Crystal & Space group & System & Theory & Remark & Result & measured \\
\hline
wolframite-type scandium tantalate & P2/c, #13 & - & derived from AMSET without the carriers' screening of phonons (r2SCAN's bands fitted to HSE06's, with spin-orbit coupling), and from the phonons' Boltzmann equation (r2SCAN) & - & dimensionless figure of merit at 600 K, optimized over hole concentration, with the phonon thermal conductivity scaled from 300 K 0.057 & - \\
ZnBeO2 & Pna2_1, #33 & temperature: 300, mass of: Be, mass: 65.4 & Boltzmann equation in r2SCAN, with Be's mass set to 65.4 & - & relative coherence contribution to the lattice thermal conductivity at 300 K (BTE, r2SCAN, one element's mass changed) 1.51 %; relative weight of four-phonon processes in the scattering of heat-conducting phonons at 300 K after changing the mass of one atomic species (r2SCAN Boltzmann transport) 4.3 %; phonon MFP at 50% κL accumulation at 300 K from the r2SCAN BTE with the atomic mass of one element modified 190.2 nm; a-axis lattice thermal conductivity κ_lat at 300 K with mass substitution on one element (r2SCAN, phonon BTE) 22.15 W/(m·K); b-axis lattice thermal conductivity at 300 K (BTE, r2SCAN) with the atomic mass of one element changed 27.60 W/(m·K); lattice thermal conductivity along the c axis at 300 K (BTE, r2SCAN, one element's mass modified) 26.43 W/(m·K) & - \\
Ta3Co5B2 & P4/mbm & - & r2SCAN & - & magnetic moment per atom 0.0 Bohr magnetons per atom & - \\
ruthenium dioxide (RuO2) & I4_1/amd, #141 & - & r2SCAN & - & ΔHf -1.0 eV/atom & RuO2 (P42/mnm): formation enthalpy = -305.1 kJ/mol, or -1.054 eV/atom (298 K, Kubaschewski thermochemical tables) \\
magnesium orthotellurate (Mg3TeO6) & R-3, #148 & - & r2SCAN & without LO-TO splitting & maximum zone-center phonon frequency (no LO-TO splitting) 778 cm⁻¹ & - \\
V3AlC2 & P6_3/mmc, #194 & - & r2SCAN & - & density 5.19 g/cc; energy relative to the most stable decomposition products 4 meV atom⁻¹; cohesive energy (E_coh) 6.08 eV/atom; electronic DOS g(EF) 0.49 per eV per atom & - \\
Ba3Mo2O7 & I4/mmm & - & r2SCAN0 & - & magnetic moment per atom 0.0 Bohr magnetons per atom & - \\
CoBe8 & I4/mmm, #139 & - & r2SCAN & - & calculated E_gap 0.0 eV & - \\
Gd3InO6 & R-3 & - & r2SCAN, quasi-harmonic to first order & - & direction-averaged linear expansion coefficient αL(300 K) computed with the r2SCAN functional 6.4 ppm/K; r2SCAN average linear TEC in the range 300–1000 K 7.4 ppm/K; r2SCAN-calculated mean Grüneisen constant at 300 K 1.21; r2SCAN thermal pressure coefficient at 300 K 2.75 MPa/K & - \\
TiPdSi & Pnma & - & r2SCAN & - & ΔHf -0.9 eV/atom & - \\
Ti4Zn3Al & Pmmm & - & r2SCAN & - & bulk elastic modulus 115 GPa & - \\
Sr3P2 & I-42d & temperature: 600, bands: hse06, doping: 20 & Boltzmann transport at a constant relaxation time (r2SCAN's bands fitted to HSE06's, with spin-orbit coupling) & - & n-type Seebeck coefficient S (CRTA, n = 10²⁰ cm⁻³, T = 600 K) -115 μV K⁻¹; electron m*_cond at n = 10²⁰ cm⁻³ and 600 K 0.81 mₑ; n-type Fermi surface complexity factor Nv*K* at 10²⁰ cm⁻³ and 600 K 0.4; maximum n-type power factor at 600 K (τ = 10 fs) 4.8 μW/(cm K²); maximum n-type power factor along the best axis at 600 K (τ = 10 fs) 10.1 μW/(cm K²); best-to-worst-axis S²σ ratio at 600 K, at the electron concentration that maximises the best-axis S²σ 5.3 & - \\
aluminum sulfide (Al2S3) & R-3c, #167 & - & r2SCAN's bands fitted to HSE06's (with spin-orbit coupling) & - & Eg used (HSE06+SOC) 3.37 eV & - \\
HgZnS2 & R3m, #160 & - & r2SCAN & - & density 6.06 g/cc; energy relative to the most stable decomposition products 53 meV atom⁻¹; cohesive energy (E_coh) 2.52 eV/atom & - \\
Al4TiO8 & C2/m, #12 & - & Boltzmann equation in r2SCAN & - & relative coherence contribution to the lattice thermal conductivity at 300 K (BTE, r2SCAN) 3.59 %; maximum-to-minimum directional phonon thermal conductivity ratio at 300 K from the r²SCAN functional 2.84; κ_lat along the lowest-conductivity axis (T = 300 K, r²SCAN) 10.75 W/(m·K); mean relative phonon linewidth at 300 K (r2SCAN) 1.4 %; mean κ_lat at T = 300 K obtained by solving the phonon Boltzmann equation with r2SCAN force constants 18.78 W/(m·K) & - \\
L21 MgNi2Sb & - & (110) face, nonmagnetic calculation & r2SCAN & - & electron work function 4.1 eV & - \\
LiSrLaF6 & P-6, #174 & - & HSE06 & - & calculated E_gap 9.5 eV & - \\
Cd3Se2S & Cc, #9 & - & r2SCAN & - & calculated E_gap 1.2 eV & - \\
YMn2O6 & P-31m, #162 & (10-11) face & r2SCAN & - & specific surface energy 0.8 J m⁻² & - \\
TmMn2O6 & P-31m, #162 & - & r2SCAN & - & elastic shear modulus 70 GPa; E 186 GPa & - \\
Zn4BeS5 & I-4m2, #119 & - & HSE06 & - & lattice thermal conductivity κa at 300 K (Boltzmann transport, HSE06 hybrid functional) 21.10 W/(m·K); HSE06-BTE κl ∥ b at 300 K 21.10 W/(m·K); c-axis κl at T = 300 K obtained by solving the BTE at the HSE06 level 15.47 W/(m·K); phonon MFP at 50% of cumulative κL at 300 K from the HSE06 Boltzmann transport equation 252.9 nm; HSE06-BTE average κ_lat at 300 K with no isotope scattering 20.27 W/(m·K); relative contribution of four-phonon processes to the scattering of heat-carrying modes at 300 K, from the Boltzmann transport equation with HSE06 12.0 % & - \\
Y2O2(O2) & C2/m & - & HSE06 & - & calculated E_gap 5.8 eV & - \\
cobalt aluminate (CoAl2O4) & Fd-3m, #227 & - & HSE06 & - & calculated E_gap 5.1 eV & CoAl2O4 (Fd-3m): band gap = 3.9 eV (powder, nanostructure, diffuse reflectance) \\
Fe4CoAl & P4/mmm, #123 & (001) face & r2SCAN & - & specific surface energy 2.0 J m⁻² & - \\